formula & space group & case & functional & result & measured \\
\hline
Ta$_{2}$O$_{5}$ (ditantalum pentoxide) & Pmmn, orthorhombic & N atom occupying an O lattice site (NO) (site 2 of 3), x_N = 10% & PBEsol & unit-cell edge length a 3.850 Å; unit-cell edge length b 13.04 Å; unit cell dimension c 3.885 Å; mean distance between the dopant and its 2 nearest neighbours 1.970 Å; lattice volume change on a per-atom basis 0.796 % & - \\
LiIn$_{3}$ & Pm$\bar{3}$m, cubic & Ga atom occupying an In lattice site (GaIn), 1 of 24 replaced & r²SCAN & unit-cell edge length a 4.494 Å; mean distance between the dopant and its 12 nearest neighbours 3.125 Å; lattice volume change on a per-atom basis -1.173 % & - \\
NaPt3B & P6/mmm & - & r²SCAN & unit-cell edge length a 5.552 Å; unit cell dimension c 5.535 Å & a = 5.547, c = 5.504 Å (diffraction) \\
ordered Ge$_{0.125}$Si$_{0.875}$ & P1, triclinic & - & PBEsol & unit-cell edge length a 3.863 Å; unit-cell edge length b 6.679 Å; unit cell dimension c 6.680 Å & - \\
TiSi$_{5}$C$_{6}$ & P3m1, trigonal & - & PBE & unit-cell edge length a 3.138 Å; unit cell dimension c 15.48 Å & - \\
ordered Sn$_{0.5}$Si$_{0.5}$O$_{2}$ & P2$_{1}$, monoclinic & N atom occupying an O lattice site (NO) (site 3 of 8), 1 of 16 replaced & PBEsol & unit-cell edge length a 7.498 Å; unit-cell edge length b 7.532 Å; unit cell dimension c 7.531 Å; mean distance between the dopant and its 2 nearest neighbours 1.709 Å; lattice volume change on a per-atom basis 0.856 % & - \\
PbSn$_{5}$O$_{6}$ & P4mm, tetragonal & - & rev-vdW-DF2 & unit-cell edge length a 3.871 Å; unit cell dimension c 14.72 Å & - \\
Ag$_{5}$CuSn$_{2}$ & Pm, monoclinic & Au atom occupying an Ag lattice site (AuAg) (site 1 of 5), 1 of 20 replaced & PBEsol & unit-cell edge length a 5.055 Å; unit-cell edge length b 4.673 Å; unit cell dimension c 5.928 Å; mean distance between the dopant and its 12 nearest neighbours 2.917 Å; lattice volume change on a per-atom basis 0.092 % & - \\